Task: estimate the r2SCAN+rVV10 result for Th2Ge2As (I4/mmm).
Answer: volume 25.2 Å³ per atom

Q: What does r2SCAN meta-GGA give for tetragonal Si₃O₅Br₂ (I4̄)?
A: The computed band gap is 5.82 eV.

Task: estimate the r2SCAN meta-GGA result for rhombohedral LaThN₂ (R3̄m).
Answer: net magnetic moment 0.00 μB per atom

Task: estimate the VASP (r2SCAN) result for Si at −0.25% strain with dopant density N_Al = 3 × 10¹⁶ cm⁻³.
Answer: binding energy 43.3 meV, rms radius 2.60 nm and freeze-out temperature 128 K

Task: estimate the r2SCAN meta-GGA result for tetragonal CsPt₂Si₂ (I4/mmm).
Answer: volume 25.0 Å³ per atom

Q: What does vdW-DF3-opt2 give for trigonal YGaCl (P3̄m1)?
A: The formation energy is -1.50 eV per atom.

Task: estimate the r2SCAN meta-GGA result for hexagonal ReRh₂Ir (P6₃/mmc).
Answer: formation energy -0.10 eV per atom

Q: What does r2SCAN meta-GGA give for orthorhombic Cu₃CdZnIn (Pmma)?
A: The computed band gap is 0.00 eV.

Q: What does r2SCAN meta-GGA give for Lu2HfO5 (Imm2) (remark: without LO-TO splitting)?
A: The highest zone-center phonon frequency is 655 cm⁻¹.

Q: What does r2SCAN meta-GGA give for the (111) surface plane of cubic LaRu₃C (Pm3̄m)?
A: The surface energy is 1.83 J/m².

Q: What does r2SCAN+rVV10 give for monoclinic BaOsO₅ (Cm) (treated as non-magnetic)?
A: The density is 6.21 g/cm³ and the cohesive energy is 5.29 eV/atom.

Task: estimate the r2SCAN+rVV10 result for monoclinic CrMoO₄(P₂O₇) (P2₁/m).
Answer: volume 12.4 Å³ per atom

Task: estimate the DFT (PBEsol) result for orthorhombic La₂PtGe (Amm2).
Answer: resistivity at 300 K 63.3 μΩ cm

Q: What does r2SCAN+rVV10 give for trigonal sodium hexachloroplumbate(IV) (Na₂PbCl₆) (P3̄1m)?
A: The net magnetic moment is 0.00 μB per atom.

Task: estimate the a hybrid's calculation of manganese's light (HSE06 ΔSCF on r2SCAN+U's structure, scaled to measurement) result for LiMg3NbO6 (C2) (ion: Mn4+).
Answer: energy of Mn⁴⁺'s ²E line 1.86 eV

Task: estimate the DFT code (PBEsol) result for GaN: GaN with 1 C and 3 F added, in charge state −1, structure 75c2be.
Answer: energy from the start -2.36 eV

Task: estimate the r2SCAN+rVV10 result for orthorhombic potassium trichlorogermanate (KGeCl₃) (Pna2₁).
Answer: density 2.54 g/cm³, energy above competing phases 20 meV/atom and cohesive energy 3.31 eV/atom

Q: What does golden rule with model ε(q) on k·p from HSE with spin-orbit coupling, exact exchange interpolated by composition give for −2%-strained Ga₂In₂AsSb₃?
A: The log10 of the direct electron Auger coefficient Cn is -26.21 cm⁶/s.

Q: What does our DFT code (PBEsol) give for Si: silicon with 1 As and 1 C added, and 3 Si removed, structure 26f667?
A: The energy from the start is -0.15 eV.

Q: What does r2SCAN meta-GGA give for Ir2GeSi (Pmc21)?
A: The volume is 14.9 Å³ per atom.

Q: What does r2SCAN meta-GGA give for Rb2B2As2O7 (R-3m)?
A: The hole self-trapping energy is 0.81 eV and the depth of the self-trapped hole's level is 2.13 eV.

Q: What does r2SCAN meta-GGA give for Ti6CN6 (R-3)?
A: The volume is 10.1 Å³ per atom.

Task: estimate the r2SCAN meta-GGA result for tetragonal Mn2Sb (P4/nmm).
Answer: volume 18.8 Å³ per atom
Experiment gives Mn2Sb (P4/nmm) a volume of 18.17 Å³/atom (diffraction).

Task: estimate the r2SCAN+rVV10 result for ScZrPo2Te2 (P2/m).
Answer: formation energy -0.95 eV per atom